With SevenNet-0 (machine-learned potential), we obtain for Fe3CoNi2 (space group P4/mmm) (remark: without LO-TO splitting) a highest optical phonon frequency at Γ of 273 1/cm.
With LDA, we obtain for tetragonal KMgYN2 (space group P-4m2, No. 115) (remark: doubtful; without LO-TO splitting) a highest optical phonon frequency at Γ of 518 1/cm.
Calculations on tetragonal LiCuIn2Se4 (space group I-4, No. 82) (under biaxial strain of -1.2% in the (001) plane) with PBE (remark: without LO-TO splitting) yield a highest optical phonon frequency at Γ of 349 1/cm.
With PBE+D3(BJ), we obtain for hexagonal WMoSe2Te2 (space group P-6m2, No. 187) (-2.25% biaxial strain in (0001), no Poisson relaxation) (remark: without LO-TO splitting) a highest optical phonon frequency at Γ of 344 1/cm.
With MACE-MPA-0+D3(BJ) (machine-learned potential), we obtain for monoclinic Ga3Al3As5Sb (space group Cm, No. 8) (remark: without LO-TO splitting) a highest optical phonon frequency at Γ of 364 1/cm.
Calculations on trigonal In2SeS (space group P3m1, No. 156) (at a pressure of 4.5 GPa) with LDA (remark: without LO-TO splitting) yield a highest optical phonon frequency at Γ of 310 1/cm.
With PBE, we obtain for trigonal Si2GeSn (space group P3m1, No. 156) (under biaxial strain of +1.5% in the (0001) plane) (remark: without LO-TO splitting) a highest optical phonon frequency at Γ of 360 1/cm.
Calculations on monoclinic PdIn2Cu3Sn2 (space group Pm, No. 6) with PET-OMat-S (machine-learned potential) (remark: without LO-TO splitting) yield a highest optical phonon frequency at Γ of 193 1/cm.
With MACE-MPA-0 (machine-learned potential), we obtain for tetragonal Sr2ZrNbO6 (space group P4/mmm, No. 123) (remark: without LO-TO splitting) a highest optical phonon frequency at Γ of 653 1/cm.
With SevenNet-0 (machine-learned potential), we obtain for Ta2CN (space group P-6m2) (+2.4% uniaxial strain along [0001], other dimensions held) (remark: without LO-TO splitting) a highest optical phonon frequency at Γ of 572 1/cm.
Calculations on cubic WSiO4 (space group F-43m, No. 216) with PBEsol (remark: without LO-TO splitting) yield a highest optical phonon frequency at Γ of 1066 1/cm.
Calculations on a two-dimensional crystal of WMoSe4 (+0.8% uniaxial strain along the shortest lattice vector) with PBEsol (remark: without LO-TO splitting) yield a highest optical phonon frequency at Γ of 342 1/cm.
Calculations on GeSi7 (space group P-43m) with PET-MAD-S 1.6 (machine-learned potential) (remark: without LO-TO splitting) yield a highest optical phonon frequency at Γ of 499 1/cm.
In experiments on KCl (Fm-3m), the highest zone-centre phonon is 145.4 cm⁻¹. Calculations on rock-salt KCl (space group Fm-3m) with PBE (remark: without LO-TO splitting) yield a highest optical phonon frequency at Γ of 126 1/cm.
When Si (Fd-3m) is measured, the highest zone-centre phonon is 520 cm⁻¹ (Raman scattering). Calculations on Si with LDA (remark: without LO-TO splitting) yield a highest optical phonon frequency at Γ of 520 1/cm.
Calculations on tetragonal Cu3Mg2CdSb4 (space group P-42m, No. 111) with PET-OMat-S (machine-learned potential) (remark: without LO-TO splitting) yield a highest optical phonon frequency at Γ of 220 1/cm.